1. BaCaTe2 (space group R3m): DFT-PBEsol (remark: without LO-TO splitting) ω_max(Γ) 195 1/cm
2. Se (space group C2/m), at 2 GPa: rVV10 (remark: without LO-TO splitting) ω_max(Γ) 187 1/cm [lab value: Se (trigonal, P3121) at ambient pressure: highest zone-centre phonon 237 cm⁻¹ (A1 Raman)]
3. β-Ge₃N₄ (space group P6₃/m), +2.4% shear, axes [11̄00] and [112̄0]: DFT-r2SCAN (remark: without LO-TO splitting) ω_max(Γ) 917 1/cm [lab value: unstrained Ge3N4 (Fd-3m): highest zone-centre phonon 856 cm⁻¹ (powder, Raman spectroscopy)]
4. Pb₃Sn₂S₂Se₃ (space group R3m): PET-OMat-S (machine-learned potential) (remark: without LO-TO splitting) ω_max(Γ) 213 1/cm
5. MgSnO₃ (space group Cmcm): DFT-r2SCAN (remark: without LO-TO splitting) ω_max(Γ) 683 1/cm
6. Mg₆TiO₈ (space group Fm3̄m), -0.75% axial strain in the [001] direction: SevenNet-0 (machine-learned potential) (remark: without LO-TO splitting) ω_max(Γ) 613 1/cm
7. 1T-ZrTe₂ (space group P3̄m1), +4.5% axial strain in the [11̄00] direction: r2SCAN+D3(BJ) (remark: without LO-TO splitting) ω_max(Γ) 209 1/cm
8. LaRhIn₂ (space group Cmcm): HISS (remark: without LO-TO splitting) ω_max(Γ) 164 1/cm
9. Ca₂MnN₂ (space group C2/m): DFT-PBEsol (remark: without LO-TO splitting) ω_max(Γ) 699 1/cm
10. TiPt₂S₆ (space group C2/m): r2SCAN+D3(BJ) (remark: without LO-TO splitting) ω_max(Γ) 360 1/cm
11. Ti₄TaV₃Mn₂ (space group Amm2), +1% axial strain in the [100] direction: PET-OMAD-S (machine-learned potential) (remark: without LO-TO splitting) ω_max(Γ) 297 1/cm
12. chalcostibite CuSbS₂, at 2 GPa: DFT-PBEsol (remark: without LO-TO splitting) ω_max(Γ) 358 1/cm [lab value: CuSbS2 (chalcostibite, Pnma): highest zone-centre phonon 335 cm⁻¹ (film, Raman)]